Compound; Symmetry; Case; Theory; Remark; Result; expt.
CoPt₇ intermetallic; I4/mmm, #139; -0.8% biaxial strain parallel to (001); EAM (force field); -; volume 14.4 Å³ per atom; -
yttrium palladium selenide YPd₅Se; P4/mmm, #123; -; AM05; -; "reflectance at 589 nm 52.06 %; refractive index at 589 nm 3.145; extinction coefficient at 589 nm 3.010; refractive index at 193 nm 1.548; extinction coefficient at 193 nm 1.836"; -
Ag₅Cu₃ intermetallic; Amm2, #38; -; r2SCAN-L; -; density of states within about 0.2 eV of the Fermi level 0.267 states/eV per atom; -
C₂₃H₁₁F₅O₂S₂; P1̄, #2; pressure: 1.5 GPa; sX-LDA; -; theoretical band gap 1.70 eV; -
ZrNb2Ti3Ge2Si; Amm2; -; DFT-LDA; -; density of states within about 0.2 eV of the Fermi level 0.367 states/eV per atom; -
Cd3GeTe4; Pm-3m; -; PET-OMat-S (machine-learned potential); -; formation energy -0.23 eV per atom; -
lanthanum tantalum sulfide La₃TaS₇; Cmcm, #63; -; M06-2X; -; theoretical smallest direct gap 4.476 eV; -
vanadium tungsten oxide V₂WO₈; Cmm2, #35; -1% biaxial strain parallel to (001); DFT (PBEsol); -; "hole mass (harmonic mean over directions) 1.820 m_e; energy relative to the unstrained cell 3.228 meV/atom; mean in-plane stress, positive in tension -3.947 GPa"; -
rock-salt niobium carbide; -; -1.6% biaxial strain parallel to (110); MS-PBEl; -; volume 10.9 Å³ per atom; unstrained NbC (Fm-3m): volume 11.16 Å³/atom (diffraction)
chromium iridium telluride CrIr₂Te₄; C2/m, #12; -; HSE12s; -; theoretical band gap 0.00 eV; -
Ti2CoAu; P4/mmm; -; DFT (PBEsol); doubtful: it relaxed to a cell whose proportions differ from the given one's by over 8%; formation energy -0.39 eV per atom; -
C₅H₅Cl₃Ti; P2₁/m, #11; pressure: 2 GPa; rVV10; -; volume 12.5 Å³ per atom; C5H5Cl3Ti (P21/m) at ambient pressure: volume 14.71 Å³/atom (296 K, diffraction)